First-principles data

According to PBEsol, cubic antiperovskite Ca3NSb (-0.8% [001] uniaxial strain) has a longitudinal wave speed c_L in a polycrystal of 5.940 km s⁻¹, a shear sound speed (polycrystalline) of 3.746 km s⁻¹ and a θ_D^el of 437.7 K.
Experiment gives unstrained BeO (P63mc) a longitudinal speed of sound of 11.54 km/s (ceramic, 5.6% voids) and a Debye temperature of 1200 K (approximate). Experiment gives unstrained BeO (ZnO structure, P63mc) a transverse speed of sound of 7.35 km/s (polycrystal). At the PBEsol level, beta-beryllium oxide (shear strain of +1.5% between the [100] and [001] directions) shows a longitudinal wave speed c_L in a polycrystal of 11.39 km s⁻¹, a shear sound speed (polycrystalline) of 6.638 km s⁻¹ and a θ_D^el of 1138 K.
At the PBEsol level, Al2PAs (space group #115) ((001)-plane biaxial strain: +1%) shows a longitudinal wave speed c_L in a polycrystal of 6.613 km s⁻¹, a shear sound speed (polycrystalline) of 3.743 km s⁻¹ and a θ_D^el of 443.4 K.
At the PET-OMAD-S (machine-learned potential) level, AlB5N6 (space group #157) shows a longitudinal wave speed c_L in a polycrystal of 14.02 km s⁻¹, a shear sound speed (polycrystalline) of 8.757 km s⁻¹ and a θ_D^el of 1535 K.
In the lab, AgI (F-43m) shows a longitudinal speed of sound of 2.28 km/s (B3, polycrystal), a transverse speed of sound of 0.86 km/s (B3, polycrystal) and a Debye temperature of 134 K (zincblende). At the PBE level, γ-silver iodide shows a longitudinal wave speed c_L in a polycrystal of 2.532 km s⁻¹, a shear sound speed (polycrystalline) of 1.068 km s⁻¹ and a θ_D^el of 108.2 K.
At the PET-OMAD-S (machine-learned potential) level, B4As3N (space group #215) shows a longitudinal wave speed c_L in a polycrystal of 8.315 km s⁻¹, a shear sound speed (polycrystalline) of 5.150 km s⁻¹ and a θ_D^el of 750.0 K.
At the PET-OMAD-S (machine-learned potential) level, double perovskite Rb2NaInF6 shows a longitudinal wave speed c_L in a polycrystal of 4.011 km s⁻¹, a shear sound speed (polycrystalline) of 2.274 km s⁻¹ and a θ_D^el of 295.9 K.
According to SevenNet-l3i5 (machine-learned potential), ZrPtGe (space group #216) has a longitudinal wave speed c_L in a polycrystal of 4.409 km s⁻¹, a shear sound speed (polycrystalline) of 1.875 km s⁻¹ and a θ_D^el of 232.6 K.
At the PBEsol level, Ti4CN3 (space group #221) shows a longitudinal wave speed c_L in a polycrystal of 10.41 km s⁻¹, a shear sound speed (polycrystalline) of 6.371 km s⁻¹ and a θ_D^el of 991.0 K.
Measurements on BN (P63mc) find a longitudinal speed of sound of 16000 m/s, or 16 km/s (wurtzite, orientational average, inelastic X-ray scattering), a transverse speed of sound of 11450 m/s (wurtzite, orientational average, inelastic X-ray scattering) and a Debye temperature of 1400 K (wurtzite, 300 K). At the PBEsol level, w-BN (space group P63mc) shows a longitudinal wave speed c_L in a polycrystal of 16.09 km s⁻¹, a shear sound speed (polycrystalline) of 10.55 km s⁻¹ and a θ_D^el of 1906 K.
In the lab, unstrained BP (adamantine, F-43m) shows a Debye temperature of 975 K (single crystal). At the PBEsol level, c-boron phosphide ((001)-plane biaxial strain: -3%) shows a longitudinal wave speed c_L in a polycrystal of 11.70 km s⁻¹, a shear sound speed (polycrystalline) of 7.403 km s⁻¹ and a θ_D^el of 1090 K.
At the PBEsol level, niningerite (magnesium sulfide) (shear strain of +4.5% between the [110] and [001] directions) shows a longitudinal wave speed c_L in a polycrystal of 7.503 km s⁻¹, a shear sound speed (polycrystalline) of 4.512 km s⁻¹ and a θ_D^el of 573.6 K.
Experiment gives CoSbS (orthorhombic Pbca) a Debye temperature of 426 K (single crystal, calorimetric, heat capacity). Experiment gives CoSbS (phase not stated) a longitudinal speed of sound of 5878 m/s (ultrasonic) and a transverse speed of sound of 3542 m/s, or 3.542 km/s (ultrasonic). According to PET-OMAD-S (machine-learned potential), CoSbS (space group P213) has a longitudinal wave speed c_L in a polycrystal of 5.728 km s⁻¹, a shear sound speed (polycrystalline) of 3.422 km s⁻¹ and a θ_D^el of 448.2 K.
As measured, FeS2 (Pa-3) has a longitudinal speed of sound of 7.865 km/s (295 K, Voigt-Reuss-Hill average of measured elastic constants), a transverse speed of sound of 5.05 km/s (pyrite, mean value for mineral) and a Debye temperature of 645 K (from Debye-type fit to thermal expansion). According to PET-OMAD-S (machine-learned potential), pyrite iron disulfide has a longitudinal wave speed c_L in a polycrystal of 8.027 km s⁻¹, a shear sound speed (polycrystalline) of 4.938 km s⁻¹ and a θ_D^el of 697.4 K.
According to PET-OMAD-S (machine-learned potential), rock-salt ScSb (space group Fm-3m) (at 3 GPa) has a longitudinal wave speed c_L in a polycrystal of 4.780 km s⁻¹, a shear sound speed (polycrystalline) of 2.564 km s⁻¹ and a θ_D^el of 297.7 K.
At the PET-OMAD-S (machine-learned potential) level, In4Sb3As (space group #215) shows a longitudinal wave speed c_L in a polycrystal of 3.535 km s⁻¹, a shear sound speed (polycrystalline) of 1.909 km s⁻¹ and a θ_D^el of 198.0 K.
At the MACE-MPA-0 (machine-learned potential) level, NiGa (space group #221) (same cell size and shape as RuGa) shows a longitudinal wave speed c_L in a polycrystal of 3.357 km s⁻¹, a shear sound speed (polycrystalline) of 1.228 km s⁻¹ and a θ_D^el of 172.1 K.
At the PET-OMAD-S (machine-learned potential) level, In3GaSb4 (space group P-43m) shows a longitudinal wave speed c_L in a polycrystal of 3.530 km s⁻¹, a shear sound speed (polycrystalline) of 1.932 km s⁻¹ and a θ_D^el of 200.0 K.
When Cu (Fm-3m) is measured, the longitudinal speed of sound is 4620 m/s (mode not stated in source), the transverse speed of sound is 2.26 km/s (293 K, isotropic solid) and the Debye temperature is 343 K (compiled low-temperature limit). According to EAM (force field), fcc copper has a longitudinal wave speed c_L in a polycrystal of 4.741 km s⁻¹, a shear sound speed (polycrystalline) of 2.277 km s⁻¹ and a θ_D^el of 334.7 K.
In the lab, Al (Fm-3m) at ambient pressure shows a longitudinal speed of sound of 6300 m/s (293 K). In the lab, Al (fcc, Fm-3m) at ambient pressure shows a transverse speed of sound of 3100 m/s (293 K) and a Debye temperature of 394 K. At the PET-OMAD-S (machine-learned potential) level, Al (space group Fm-3m) (at 12 GPa) shows a longitudinal wave speed c_L in a polycrystal of 8.075 km s⁻¹, a shear sound speed (polycrystalline) of 4.360 km s⁻¹ and a θ_D^el of 595.6 K.
At the PBEsol level, antifluorite Na2S (space group Fm-3m) (-3% biaxial strain in the (110) plane) shows a longitudinal wave speed c_L in a polycrystal of 5.539 km s⁻¹, a shear sound speed (polycrystalline) of 3.108 km s⁻¹ and a θ_D^el of 367.8 K.
According to PBEsol, ScTiN2 (space group #123) has a longitudinal wave speed c_L in a polycrystal of 10.14 km s⁻¹, a shear sound speed (polycrystalline) of 6.224 km s⁻¹ and a θ_D^el of 944.5 K.
According to PET-MAD-S 1.6+D3(BJ) (machine-learned potential), half-Heusler HfPtGe (space group #216) has a longitudinal wave speed c_L in a polycrystal of 4.261 km s⁻¹, a shear sound speed (polycrystalline) of 2.063 km s⁻¹ and a θ_D^el of 259.3 K.
At the MACE-MPA-0 (machine-learned potential) level, NaCl-type scandium monosulfide shows a longitudinal wave speed c_L in a polycrystal of 7.199 km s⁻¹, a shear sound speed (polycrystalline) of 4.139 km s⁻¹ and a θ_D^el of 525.9 K.
At the PET-OMat-S+D3(BJ) (machine-learned potential) level, TiCoBi (space group #216) shows a longitudinal wave speed c_L in a polycrystal of 4.741 km s⁻¹, a shear sound speed (polycrystalline) of 2.572 km s⁻¹ and a θ_D^el of 328.4 K.
In experiments on AlAs (F-43m), the longitudinal speed of sound is 5.7 km/s (approximate, derived from GaAs/AlAs superlattice line frequencies with elastic model, along growth axis, Raman folded acoustic phonons) and the Debye temperature is 417 K (sphalerite). At the PBE level, zinc-blende AlAs (space group F-43m) shows a longitudinal wave speed c_L in a polycrystal of 5.791 km s⁻¹, a shear sound speed (polycrystalline) of 3.332 km s⁻¹ and a θ_D^el of 384.3 K.
At the PBEsol level, Sc3BSn (space group #221) shows a longitudinal wave speed c_L in a polycrystal of 6.433 km s⁻¹, a shear sound speed (polycrystalline) of 4.029 km s⁻¹ and a θ_D^el of 490.6 K.
At the PBEsol level, LaYCu2O4 (space group #10) (remark: doubtful: it relaxed to a cell whose proportions differ from the given one's by over 8%) shows a longitudinal wave speed c_L in a polycrystal of 5.484 km s⁻¹, a shear sound speed (polycrystalline) of 2.403 km s⁻¹ and a θ_D^el of 318.2 K.
At the PBEsol level, Sc2AlIn5 (space group #139) shows a longitudinal wave speed c_L in a polycrystal of 4.104 km s⁻¹, a shear sound speed (polycrystalline) of 2.220 km s⁻¹ and a θ_D^el of 266.6 K.
According to PBEsol, Ta2VB6 (space group #166) has a longitudinal wave speed c_L in a polycrystal of 7.720 km s⁻¹, a shear sound speed (polycrystalline) of 4.671 km s⁻¹ and a θ_D^el of 748.2 K.
At the PBEsol level, MgZnO2 (space group #187) (-1% [1-100] uniaxial strain) shows a longitudinal wave speed c_L in a polycrystal of 6.866 km s⁻¹, a shear sound speed (polycrystalline) of 3.373 km s⁻¹ and a θ_D^el of 504.8 K.
At the PET-OMAD-S (machine-learned potential) level, Hf4CN3 (space group #221) shows a longitudinal wave speed c_L in a polycrystal of 5.945 km s⁻¹, a shear sound speed (polycrystalline) of 3.514 km s⁻¹ and a θ_D^el of 512.4 K.